First-principles data

- monoclinic K3Al2As3 (P21/m, no. 11): DFT-HSE06 calculated Eg 2.1 eV
- erbium titanate pyrochlore: DFT-HSE06 (remark: 4f levels left out) calculated Eg 4.5 eV
- PbAl2O4 (Ama2): DFT-HSE06 calculated Eg 5.3 eV
- NeV8C6 (Immm), no spin: DFT-r2SCAN calculated Eg 0.0 eV
- monoclinic InB3O6 (C2, no. 5): DFT-HSE06 calculated Eg 5.3 eV
- HoAgSeS (P3m1), start: r²SCAN: GW (G0W0@r2SCAN) (remark: 4f levels left out) calculated Eg 3.1 eV
- rhombohedral BiScS3 (R3c, no. 161): DFT-HSE06 calculated Eg 2.4 eV
- orthorhombic CuGeAsS (Pmn21, no. 31): DFT-HSE06 calculated Eg 0.9 eV
- orthorhombic Sc2MgHf (Pmmn, no. 59): DFT-r2SCAN calculated Eg 0.0 eV
- orthorhombic neptunium triiodide (Cmcm, no. 63): r2SCAN+rVV10 calculated Eg 1.6 eV
- trigonal tungsten sulfoselenide (P-3m1, no. 164), start: r²SCAN: GW (G0W0@r2SCAN) calculated Eg 1.4 eV; vs experimental value: WSeS (P3m1): optical gap 1.84 eV (film, 1 layer, photoluminescence band centre)
- rhombohedral TlNi3S3 (R-3, no. 148): DFT-r2SCAN calculated Eg 0.0 eV
- Y27SbN26 (Fm-3m): DFT-HSE06 calculated Eg 0.5 eV
- triclinic In5SnSb3Te (P1, no. 1): DFT-HSE06 (remark: without spin-orbit coupling) calculated Eg 0.2 eV
- rhombohedral aluminum monoselenide (R3m, no. 160), start: r²SCAN: GW (G0W0@r2SCAN) calculated Eg 3.1 eV
- monoclinic Mg2HgS3 (Cc, no. 9): DFT-HSE06 calculated Eg 2.8 eV
- Sr3TiO5 (I4/mcm): DFT-HSE06 calculated Eg 4.6 eV
- orthorhombic Ti3CP (Cmcm, no. 63): DFT-r2SCAN calculated Eg 0.0 eV
- monoclinic Ba2CdCl6 (P21/c, no. 14): r2SCAN+rVV10 calculated Eg 4.9 eV
- tetragonal PrRh2Ge2 (I4/mmm, no. 139): DFT-r2SCAN (remark: 4f levels left out) calculated Eg 0.0 eV
- orthorhombic CsErMgTe3 (Cmcm, no. 63): DFT-HSE06 (remark: 4f levels left out) calculated Eg 2.5 eV
- rhombohedral Sc2CdO (R-3m, no. 166): DFT-HSE06 calculated Eg 0.0 eV
- tetragonal Al2BiAs (I-42d, no. 122): r2SCAN+rVV10 calculated Eg 1.2 eV
- walstromite (BaCa2Si3O9): DD-RSH-CAM with spin-orbit coupling calculated Eg 8.7 eV
- hexagonal LiYGe (P-62m, no. 189): DFT-PBEsol calculated Eg 0.0 eV
- PaSbO5 (Pmma): an optimally tuned hybrid with spin-orbit coupling calculated Eg 3.2 eV
- altaite (lead telluride), start: r²SCAN: GW (G0W0@r2SCAN) calculated Eg 1.3 eV; vs experimental value: band gap 0.31 eV (rock salt, 300 K)
- ferberite (iron tungstate): DFT-HSE06 calculated Eg 2.1 eV
- rhombohedral Sr3Nb2O8 (R-3m, no. 166): DFT-HSE06 calculated Eg 5.8 eV
- orthorhombic BaZnGeSe4 (Ama2, no. 40): r2SCAN+rVV10 calculated Eg 1.8 eV; vs experimental value: band gap 2.46 eV (powder)
- rhombohedral Gd3InO6 (R-3, no. 148): DFT-HSE06 calculated Eg 5.0 eV
- AlHf3N2 (P63/mmc): DFT-HSE06 calculated Eg 0.0 eV